According to SCAN, alpha-CeC2 has an atomic volume of 15 A^3/atom. As measured, it has a volume of 16.21 Å³/atom (diffraction).
According to DFT (LDA), Mg3Al2Si3O12 (Ia-3d) (remark: without LO-TO splitting) has a highest phonon wavenumber at q = 0 (without LO–TO splitting) of 1063 cm-1.